Calculated properties

HSE12s run on Zr₂TaRu₆Zn₃ (space group Cmmm) finished: calculated band gap = 0.0 eV
BEEF-vdW run on ordered PbGe₀.₂₅Sn₀.₇₅ (space group P2) finished: energy of formation = 0.2 eV/atom
HSE06 run on CuAgCd2Ga2Se6 (space group P1) finished: energy of formation = -0.6 eV/atom
PET-OMat-S (machine-learned potential) run on LaZn₂ (space group P6/mmm) finished: highest zone-centre vibration of the computed cell = 161.7 cm⁻¹
r2SCAN+SOC run on CsRb2NbSe3Te (space group Cm), +3% uniaxial strain along [010] finished: energy relative to the unstrained cell = 1.475 meV/atom, uniaxial stress, positive in tension = 0.374 GPa
vdW-DF3-opt1 run on Cs₂ZnPbCl₆ (space group Fm-3m) finished: volume = 29 Å³/atom
PBEsol run on Ba₃PdO₄ (space group I4/mmm) finished: lowest optical phonon at the zone centre (negative if imaginary) = -25.29 cm⁻¹
r2SCAN+rVV10 run on SnFBr (space group C2/m), under an applied pressure of 6 GPa finished: lowest optical phonon at the zone centre (negative if imaginary) = -29.03 cm⁻¹
PBEsol run on ordered Mg₀.₂Hg₀.₈Te (space group R3m), with the lattice vectors of CdHg₄Te₅ finished: calculated band gap = 0.0 eV
HSE06 run on La₂Ni₂GeAs (space group P-6m2) finished: calculated band gap = 0.0 eV
PBEsol run on Ti₄S₅O (space group C2) (remark: doubtful: the cell and its end members may not have kept one structure) finished: energy of mixing from Ti2O3 and Ti2S3 in the Immm structure = 97.28 meV/atom
PBE0+SOC run on dibarium silicate (Ba₂SiO₄) (space group Fddd) finished: calculated smallest direct gap = 6.500 eV
LDA run on CoPtCu (space group P4/nmm) finished: volume = 12 Å³/atom
r2SCAN run on CaZnC2N4 (space group R-3m), 1 + 1 superlattice finished: hole mass (harmonic mean over directions) = 0.973 m_e
r2SCAN run on VTa₄MoC₆ (space group P-3m1) finished: density of states within about 0.4 eV of the Fermi level = 0.416 states/eV per atom
HSE12 run on Ag₂AuTlTiSe₄ (space group P-42m) finished: mean electron mass = 1.06 m_e
PET-MAD-S 1.6 (machine-learned potential) run on LaY₂Cd (space group P4/mmm) finished: bulk modulus = 42 GPa
PBEsol run on face-centered cubic platinum finished: volume = 15 Å³/atom; vs experimental value: volume 15.08 Å³/atom (diffraction)
r2SCAN+D3(BJ) run on HfTa₂S₅Se (space group P3m1) finished: calculated band gap = 0.0 eV
HSE06 run on Au₃Ag₂ (space group C2/m), (001) plane strained biaxially by -1.2% finished: volume = 17 Å³/atom
HISS run on cubic perovskite strontium ferrate(IV) (space group Pm-3m), +1.5% axial strain in the [001] direction finished: net moment = 0.8 μB/atom; vs experimental value: unstrained SrFeO3 (Pm-3m): saturation moment per atom 0.7 μB (in a saturating field, 4 K, pulsed-field magnetization along [111])
rSCAN run on tantalum(II) oxide (TaO) (space group P4/nmm), +2.4% uniaxial deformation along [001], cell otherwise fixed finished: density of states within about 0.2 eV of the Fermi level = 0.655 states/eV per atom, mean Fermi velocity = 3.809 10⁵ m/s
PBEsol run on ZrTaRh₂ (space group P4/mmm) finished: elastic constant C13 = 183.3 GPa, elastic constant C33 = 313.9 GPa, elastic constant C44 = 66.11 GPa, Poisson's ratio (Hill average) = 0.384, longitudinal speed of sound in a polycrystal = 4.571 km/s, transverse speed of sound in a polycrystal = 1.986 km/s
PBEsol run on SrCoSi (space group P4/nmm) finished: phonon-limited resistivity at 300 K = 19 μΩ cm
MACE-MPA-0 (machine-learned potential) run on bismuth oxytelluride (Bi₂O₂Te) (space group I4/mmm), (001) plane strained biaxially by +0.8% finished: volume = 21 Å³/atom
HSE12 run on Zr8LiPdAg2 (space group I4/mmm), +4.5% shear strain between [100] and [001] finished: density of states within about 0.4 eV of the Fermi level = 0.406 states/eV per atom, energy relative to the unstrained cell = 7.242 meV/atom, shear stress = 2.553 GPa
PBEsol run on ordered Ta₅Mo₀.₅W₀.₅ (space group C2/m) finished: volume = 17 Å³/atom
r2SCAN run on Ba2LaO3F (space group P4/nmm) finished: lowest optical phonon at the zone centre (negative if imaginary) = -102.6 cm⁻¹, mean electronic relative permittivity = 3.502, long-wavelength refractive index (mean over directions) = 1.871, birefringence (extraordinary less ordinary index) = -0.029
r2SCAN+D3(BJ) run on AuPd₃ (space group I4/mmm) finished: volume = 15 Å³/atom
r2SCAN+SOC run on Sc2SnTe4 (space group Cmmm) finished: volume = 30 Å³/atom
PBEsol run on ordered Fe₂Ga₀.₅Al₀.₅Sn (space group Pmmm) finished: net moment = 0.1 μB/atom
PET-OMat-S (machine-learned potential) run on Y₂LuCd₃ (space group P-3m1) finished: shear modulus (Hill average) = 27.15 GPa, Young's modulus (Hill average) = 70.16 GPa, highest zone-centre vibration of the computed cell = 135.0 cm⁻¹, energy of mixing from YCd and LuCd in the Pm-3m structure = 0.685 meV/atom, Poisson's ratio (Hill average) = 0.292, longitudinal speed of sound in a polycrystal = 3.537 km/s